Computed values

| formula | symmetry | system | theory | remark | result | experiment |
|---|---|---|---|---|---|---|
| NiCu2Al4 | Cmmm | on the lattice of IrCu2Al4 | HSE06 hybrid DFT | - | density of states within about 0.2 eV of the Fermi energy 0.166 states/eV per atom; Poisson's ratio (Hill) 0.204; polycrystalline P-wave velocity 6.476 km s⁻¹; aggregate shear-wave velocity VS 3.948 km s⁻¹; θD from elastic constants 533.1 K | - |
| YAu2Cu3O6 | C2/m | on the lattice of YBi2Cu3O6 | GGA-PBEsol | - | density of states within about 0.4 eV of the Fermi energy 0.567 states/eV per atom | - |
| Hg6STe5 | P3m1 | - | Stillinger-Weber (force field) | - | C44 13.80 GPa; Poisson's ratio (Hill) 0.348; polycrystalline P-wave velocity 2.865 km s⁻¹; aggregate shear-wave velocity VS 1.382 km s⁻¹; θD from elastic constants 145.6 K | - |
| Hg2CuTi-type Mn2CoGe | - | -2.25% biaxial strain in the (001) plane, other dimensions held | PBEsol+SOC | - | total magnetic moment per atom 0.75 μ_B/atom | unstrained Mn2CoGe (F-43m): saturation moment per atom = 0.7475 μB (polycrystal, 5 K, SQUID) |
| GaAl4AsSb4 | Cm | - | MACE-MPA-0 (machine-learned potential) | - | mean atomic volume 28.4 Å3/atom | - |
| Pd2Ge | P63/mmc | on the lattice of Pd2Sn | HSE06 hybrid DFT | - | calculated band gap Eg 0.00 eV | - |
| LiTlTiF6 | P312 | - | EV93 | - | hole effective mass (harmonic mean over directions) 1.316 mₑ | - |
| RbInBiH | R3m | - | HSE12s | - | calculated band gap Eg 0.44 eV | - |
| Ba2Si3O8 | P21 | +1.5% biaxial strain in the (001) plane | r2SCAN+D3(BJ)-ATM | - | mean atomic volume 15.8 Å3/atom | unstrained Ba2Si3O8 (P21): volume = 15.67 Å³/atom (diffraction) |
| cubic TiAl3 | - | -3% uniaxial strain along [110] | GGA-PBEsol | - | frequency of the lowest Γ-point optical mode (negative values denote imaginary frequencies) 261.5 cm⁻¹ | - |
| Ta3WB3 | R3m | - | MS1 | - | density of states within about 0.2 eV of the Fermi energy 0.418 states/eV per atom | - |
| CsKPdSi2 | P-6m2 | - | LMBJ | - | electron effective mass m* 0.41 mₑ | - |
| Bi3SbSeTe5 | R3m | +2% biaxial strain in the (0001) plane | GFN1-xTB (tight binding) | - | total energy per atom referenced to zero strain 4.548 meV/atom; mean in-plane stress σ∥ (positive = tensile) 1.220 GPa | - |
| WTiSiC3 | P3m1 | - | GGA-PBEsol | without LO-TO splitting | highest Γ-point phonon frequency 782 cm⁻¹ | - |
| TaCo2 | Fd-3m | -0.75% biaxial strain in the (001) plane | HSE06 hybrid DFT | - | density of states within about 0.2 eV of the Fermi energy 0.830 states/eV per atom; DOS spin polarization near EF 13.10 %; maximum atom-resolved spin moment 1.521 μB | - |
| SnWO5 | C2 | +3% uniaxial strain along [010], other dimensions held | GW (G0W0 from HSE06) | - | calculated band gap Eg 4.41 eV | - |
| SnGe5N8 | F-43m | on the lattice of SnSi5N8 | GGA-PBEsol | - | calculated minimum direct band gap 2.833 eV | - |
| Pb4Sn2S3Se3 | Cm | -1.5% biaxial strain in the (100) plane, other dimensions held | PET-OMAD-S (machine-learned potential) | - | total energy per atom referenced to zero strain 4.103 meV/atom; mean in-plane stress σ∥ (positive = tensile) -1.717 GPa | - |
| Sn3Pb5O8 | I4mm | - | r2SCAN meta-GGA | - | optical reflectance for 589 nm light 22.52 %; n at 589 nm 2.805; 589 nm extinction coefficient 0.046; n at 193 nm 1.593; 193 nm extinction coefficient 1.278 | - |
| KO | Cmce | +1.5% uniaxial strain along [100] | HSE06 hybrid DFT | - | largest O–ligand distance in the first coordination shell 1.493 Å; average Poisson strain -0.433 % | - |
| Co5Pd2 | C2/m | - | N12 | - | total magnetic moment per atom 1.27 μ_B/atom | - |
| Cu8Ga | I4/mmm | +2% uniaxial strain along [001] | r2SCAN meta-GGA | - | a-axis length 7.565 Å; c-axis lattice parameter 3.720 Å; density ρ 9.017 g cm⁻³; mean nearest-neighbour distance 2.506 Å; shortest Cu–X distance (X in the first shell) 2.493 Å; largest Cu–ligand distance in the first coordination shell 2.587 Å | - |
| Sb5GaP5As | Pmm2 | on the lattice of In5GaP5As | SCAN+rVV10 | - | density of states within about 0.4 eV of the Fermi energy 0.463 states/eV per atom | - |
| Sr2Sc2O5 | P4/mmm | -3% uniaxial strain along [100], other dimensions held | HSE06 hybrid DFT | doubtful | hole effective mass (harmonic mean over directions) 1.103 mₑ | - |